Crystal; Symmetry; System; Theory; Result; measured
Pd3SnO8; P2/m; temperature: 300; DFT-r2SCAN; lattice thermal conductivity along c at 300 K by the Boltzmann equation in r2SCAN 25.98 W/(m K); -
GaSiSe; R-3m; temperature: 300; r²SCAN+rVV10; lattice thermal conductivity along c at 300 K by the Boltzmann equation in r2SCAN 2.38 W/(m K); -
Cs3AuSi4 (cesium gold silicide); Pmmn, orthorhombic; temperature: 300; DFT-r2SCAN; lattice thermal conductivity along c at 300 K by the Boltzmann equation in r2SCAN 0.72 W/(m K); -
β-Ga2O3; -; temperature: 300; DFT-r2SCAN; "lattice thermal conductivity along c at 300 K by the Boltzmann equation in r2SCAN 16.91 W/(m K); ratio of the lattice thermal conductivity to the linear expansion at 300 K in r2SCAN 3.43 MW/m"; thermal conductivity 0.2 W/(cm K) (β)
Ir2Pt3P10 (iridium platinum phosphide); P2_1/c, monoclinic; temperature: 300; DFT-r2SCAN; lattice thermal conductivity along c at 300 K by the Boltzmann equation in r2SCAN 46.35 W/(m K); -
Sr3Hg3Sb4 (strontium mercury antimonide); I-43d, cubic; temperature: 300; DFT-r2SCAN; lattice thermal conductivity along c at 300 K by the Boltzmann equation in r2SCAN 0.43 W/(m K); -
MgZn2N2 (magnesium zinc nitride); P-3m1, trigonal; -; DFT-r2SCAN; lattice thermal conductivity along c at 300 K by the Boltzmann equation in r2SCAN 3.77 W/(m K); -
ScSeTe3Y; P-1, triclinic; temperature: 300; DFT-r2SCAN; lattice thermal conductivity along c at 300 K by the Boltzmann equation in r2SCAN 0.98 W/(m K); -
Sc2TeO6; P42/mnm; temperature: 300; DFT-r2SCAN; lattice thermal conductivity along c at 300 K by the Boltzmann equation in r2SCAN 19.06 W/(m K); -
ordered Mg0.5Zn0.5S; P-4m2, tetragonal; temperature: 300, grain: 20; DFT-r2SCAN; lattice thermal conductivity along c at 300 K by the Boltzmann equation in r2SCAN 15.05 W/(m K); -
InNSZn; Pmn2_1, orthorhombic; temperature: 300, grain: 20; r²SCAN+rVV10; lattice thermal conductivity along c at 300 K by the Boltzmann equation in r2SCAN 24.51 W/(m K); -
MgIr2Se4 (magnesium iridium selenide); Fd-3m, cubic; temperature: 300; DFT-r2SCAN; lattice thermal conductivity along c at 300 K by the Boltzmann equation in r2SCAN 18.19 W/(m K); -
Ba2ZnAs2 (barium zinc arsenide); Ibam, orthorhombic; temperature: 300; DFT-r2SCAN; lattice thermal conductivity along c at 300 K by the Boltzmann equation in r2SCAN 1.71 W/(m K); -
Be2SiO4; I-42d; temperature: 300, grain: 20; DFT-r2SCAN; lattice thermal conductivity along c at 300 K by the Boltzmann equation in r2SCAN 84.32 W/(m K); -
rhombohedral LaAlO3; R-3c; temperature: 300; DFT-r2SCAN; lattice thermal conductivity along c at 300 K by the Boltzmann equation in r2SCAN 10.97 W/(m K); thermal conductivity 11.5 W/(m K) (295 K, dc heated bar)
Sr2DyTaO6; P21/c; temperature: 300; DFT-r2SCAN; lattice thermal conductivity along c at 300 K by the Boltzmann equation in r2SCAN 3.19 W/(m K); -
As2Be4Se3Si; I-4m2, tetragonal; temperature: 300, grain: 20; DFT-r2SCAN; lattice thermal conductivity along c at 300 K by the Boltzmann equation in r2SCAN 49.70 W/(m K); -
ZnGa2SnAs4; I-4; temperature: 300; r²SCAN+rVV10; lattice thermal conductivity along c at 300 K by the Boltzmann equation in r2SCAN 21.21 W/(m K); -
Be2PdO3 (beryllium palladium oxide); P4_2/mmc, tetragonal; temperature: 300; DFT-r2SCAN; lattice thermal conductivity along c at 300 K by the Boltzmann equation in r2SCAN 30.67 W/(m K); -
LiThSbO; P4/nmm; temperature: 300; DFT-r2SCAN; lattice thermal conductivity along c at 300 K by the Boltzmann equation in r2SCAN 3.15 W/(m K); -
wurtzite MgS; P6_3mc, hexagonal; temperature: 300; DFT-r2SCAN; lattice thermal conductivity along c at 300 K by the Boltzmann equation in r2SCAN 42.26 W/(m K); -
Rb3Ba4AgHf2Zr2Nb4O24; Cmm2; temperature: 300; DFT-r2SCAN; lattice thermal conductivity along c at 300 K by the Boltzmann equation in r2SCAN 3.36 W/(m K); -
Cs3CdGaS4; P212121; temperature: 300; DFT-r2SCAN; lattice thermal conductivity along c at 300 K by the Boltzmann equation in r2SCAN 0.26 W/(m K); -
CuScTe2 (copper scandium telluride); P3m1, trigonal; temperature: 300; DFT-r2SCAN; lattice thermal conductivity along c at 300 K by the Boltzmann equation in r2SCAN 3.09 W/(m K); -